Calculated properties

Calculations on OsLaSi3 (space group I4mm) with PBEsol yield a V/N of 17.9 Å³/atom. With r²SCAN+rVV10, we obtain for WSnS4 (space group P2/m) a V/N of 21.2 Å³/atom. When AlAgSe2 (I-42d) is measured, the volume is 23.83 Å³/atom (diffraction). Calculations on AlAgSe2 (space group P3m1) with revTPSS yield a V/N of 21.2 Å³/atom. With PBEsol, we obtain for Pt3RhMo4 (space group Amm2) a V/N of 14.7 Å³/atom. Calculations on AlMg2NaS4 (space group I-42m) (-1.2% biaxial strain in the (100) plane) with PET-OMat-S (machine-learned potential) yield a V/N of 23.0 Å³/atom. Calculations on CaSr5O6 (space group C2/m) with PET-MAD-S 1.6 (machine-learned potential) yield a V/N of 16.7 Å³/atom. With revTPSS, we obtain for NbFeSr2O6 (space group Fm-3m) (remark: not the ground state) a V/N of 12.9 Å³/atom. When InRbS2 (C2/c) is measured, the volume is 29.33 Å³/atom (diffraction). With PET-OMAD-S (machine-learned potential), we obtain for InRbS2 (space group I4/mcm) a V/N of 26.7 Å³/atom. With PBEsol, we obtain for SnZnS2 (space group C2/m) a V/N of 19.8 Å³/atom. Calculations on GaHg2CuS4 (space group I-42m) with HSE06 yield a V/N of 22.3 Å³/atom. When unstrained RuSrO3 (Pnma) is measured, the volume is 12.08 Å³/atom (diffraction). Calculations on tetragonal perovskite RuSrO3 (space group I4/mcm) (+1% biaxial strain in the (110) plane) with r²SCAN yield a V/N of 12.3 Å³/atom. With PET-OMat-S (machine-learned potential), we obtain for Hf2CN4 (space group P-3m1) (-1% uniaxial strain along [0001]) a V/N of 12.3 Å³/atom. With PET-OMAD-S (machine-learned potential), we obtain for Mg2RuH6 (space group Fm-3m) a V/N of 7.9 Å³/atom. With PBEsol, we obtain for FrYSe2 (space group R-3m) (+1.6% uniaxial strain along [11-20]) a V/N of 32.2 Å³/atom. Experiment gives RuO2 (P42/mnm) a volume of 10.46 Å³/atom (diffraction). With HSE06, we obtain for CaCl2-type RuO2 (space group Pnnm) a V/N of 10.2 Å³/atom. With PET-OMat-S (machine-learned potential), we obtain for SnAlNaTeSe3 (space group P1) (at 2 GPa) a V/N of 29.6 Å³/atom. Calculations on HgNa2SiTe4 (space group I-42m) with MACE-MPA-0 (machine-learned potential) yield a V/N of 37.3 Å³/atom. Experimentally, unstrained SnZnCu2S4 (I-4) has a volume of 20.02 Å³/atom (293 K, diffraction). With vdW-DF-cx, we obtain for SnZnCu2S4 (space group I-4) (-4.5% uniaxial strain along [001]) a V/N of 19.9 Å³/atom. With GFN1-xTB (tight binding), we obtain for ZnPb6Te7 (space group I4/mmm) a V/N of 29.6 Å³/atom. Experimentally, unstrained Mg3BN3 (P63/mmc) has a volume of 12.46 Å³/atom (diffraction). With PBEsol, we obtain for Mg3BN3 (space group P4/mmm) (+2.4% uniaxial strain along [110]) a V/N of 10.8 Å³/atom. With optPBE-vdW, we obtain for AlMn (space group Pm-3m) (+1.6% biaxial strain in the (110) plane) a V/N of 13.0 Å³/atom. Calculations on AgPt4MgSb (space group P4/mmm) with r²SCAN yield a V/N of 17.2 Å³/atom. With rev-vdW-DF2, we obtain for GaInSSe (space group P3m1) (+1.5% biaxial strain in the (0001) plane) a V/N of 26.0 Å³/atom. Calculations on HfMoGe2 (space group R-3m) with PET-MAD-S 1.6 (machine-learned potential) yield a V/N of 17.9 Å³/atom. Calculations on pyrite-type ZnO2 (+3% biaxial strain in the (001) plane) with PBEsol yield a V/N of 9.9 Å³/atom. Calculations on CuGaSnTe4 (space group I-4) with r²SCAN yield a V/N of 31.6 Å³/atom. Calculations on TaSiSb (space group P4/nmm) with rev-vdW-DF2 yield a V/N of 18.7 Å³/atom. In experiments on BeO (P63mc), the volume is 6.90 Å³/atom (diffraction). Calculations on BeO (space group P63/m) with LDA yield a V/N of 7.9 Å³/atom. With LDA, we obtain for Ba2Cs2AsSb (space group P4mm) (at 0.5 GPa) a V/N of 43.2 Å³/atom. Calculations on CrFe2Si (space group I4/mmm) with PBEsol yield a V/N of 10.5 Å³/atom. With r²SCAN, we obtain for AlSnRbF6 (space group P1) a V/N of 15.6 Å³/atom. With CHGNet 0.3.0 (machine-learned potential), we obtain for stannite-type SnMnCu2Se4 (-1% biaxial strain in the (001) plane) a V/N of 24.1 Å³/atom.